First-principles data

* Ba<sub>2</sub>WO<sub>5</sub> in Pnma, #62, Te on the W site (Te<sub>W</sub>), 1-in-4 replacement: HSE06 calculated max. energy gap near E<sub>F</sub> 4.379 eV, calculated occupied-unoccupied gap 4.379 eV [experimental value: undoped Ba2WO5 (Pnma): band gap 3.9 eV (powder, UV-vis diffuse reflectance)]
* NbCu<sub>2</sub> in P6<sub>3</sub>/mmc, #194, neutral Cu vacancy (V<sub>Cu</sub>) (site 1 of 2), 36-atom supercell: r2SCAN+SOC density of states N(E) averaged over approximately E<sub>F</sub> ± 0.4 eV 1.057 states/eV per atom